Task: estimate the MEAM (force field) result for Cr3Si-type Ti3Pt (+2% biaxial strain in the (111) plane).
Answer: atomic volume 16.7 Å^3/atom
Experiment gives unstrained Ti3Pt (Pm-3n) a volume of 15.91 Å³/atom (diffraction).

Task: estimate the Stillinger-Weber (force field) result for Hg2 Se4 Te1 Zn3 (R3m, no. 160) (+1% biaxial strain in the (0001) plane).
Answer: atomic volume 26.2 Å^3/atom

Q: What does DFT-PBEsol give for B1 O3 P1 Sr3 (P6_3/mmc, no. 194)?
A: The atomic volume is 18.6 Å^3/atom.
In the lab, B1 O3 P1 Sr3 (P63/mmc) shows a volume of 19.02 Å³/atom (diffraction).

Task: estimate the DFT-r2SCAN result for Pt2AuHg3 (P4/mmm) (at 3 GPa).
Answer: atomic volume 17.9 Å^3/atom

Task: estimate the SCAN+rVV10 result for 1T-PtS2 (P-3m1).
Answer: atomic volume 18.9 Å^3/atom
Experimentally, it has a volume of 18.26 Å³/atom (diffraction).

Q: What does MACE-MPA-0 (machine-learned potential) give for Au2 Ni1 Pd1 Sb8 (I4/mmm, no. 139)?
A: The atomic volume is 25.3 Å^3/atom.

Q: What does TM give for As1 Cl1 I2 Mg3 (Pm, no. 6)?
A: The atomic volume is 31.8 Å^3/atom.

Q: What does r²SCAN+SOC give for F5 Fr1 Ge2 (I4/mmm, no. 139)?
A: The atomic volume is 17.2 Å^3/atom.

Task: estimate the rMS-RPBEl result for Ag2 Cd1 Se4 Si1 (I-42m, no. 121) (+1% uniaxial strain along [001]).
Answer: atomic volume 26.3 Å^3/atom

Task: estimate the DFT-PBEsol result for Ir1 La1 Sn3 (I4mm, no. 107).
Answer: atomic volume 24.7 Å^3/atom

Q: What does MACE-MPA-0 (machine-learned potential) give for Al2 Ir1 Pt1 (Fm-3m, no. 225)?
A: The atomic volume is 14.1 Å^3/atom.

Q: What does DFT-r2SCAN give for Y2PtGa3 (Cm)?
A: The atomic volume is 19.8 Å^3/atom.

Task: estimate the SevenNet-0 (machine-learned potential) result for Ge1 O8 Zr3 (Pmmm, no. 47).
Answer: atomic volume 12.5 Å^3/atom
In experiments on Ge1 O8 Zr3 (I-42m), the volume is 10.91 Å³/atom (diffraction).

Q: What does MACE-MPA-0 (machine-learned potential) give for Cs4 K1 Rb3 Te4 (P-43m, no. 215)?
A: The atomic volume is 54.9 Å^3/atom.

Q: What does optPBE-vdW give for AuAgSb4 (P2/m)?
A: The atomic volume is 26.4 Å^3/atom.

Task: estimate the AM05 result for Cs1 La2 O4 Rb1 (P-6m2, no. 187).
Answer: atomic volume 20.1 Å^3/atom

Q: What does r²SCAN+SOC give for As2 Bi2 K1 Rb3 Sr4 (Imm2, no. 44)?
A: The atomic volume is 43.7 Å^3/atom.

Q: What does r²SCAN+D3(BJ) give for Au2 K2 Mg1 Se4 Zn1 (C222, no. 21)?
A: The atomic volume is 26.0 Å^3/atom.

Task: estimate the PET-OMAD-S (machine-learned potential) result for As1 Ga2 N1 (R3m, no. 160).
Answer: atomic volume 16.6 Å^3/atom

Task: estimate the DFT-r2SCAN result for Al1 Ga3 N3 Sb1 (Cm, no. 8).
Answer: atomic volume 14.5 Å^3/atom

Q: What does DFT-PBEsol give for alpha-zinc pyrovanadate (C2/c, no. 15) (-1% uniaxial strain along [001])?
A: The atomic volume is 13.2 Å^3/atom.
Measurements on unstrained Zn2V2O7 (C2/m) find a volume of 12.71 Å³/atom (diffraction).

Task: estimate the r²SCAN+SOC result for Au3 Y4 Zn1 (P4/mmm, no. 123).
Answer: atomic volume 22.8 Å^3/atom

Q: What does r²SCAN+SOC give for α-silicon nitride?
A: The atomic volume is 10.4 Å^3/atom.
As measured, it has a volume of 10.49 Å³/atom (diffraction).

Q: What does DFT-r2SCAN give for C2 Hf3 N4 V3 (P3m1, no. 156)?
A: The atomic volume is 10.4 Å^3/atom.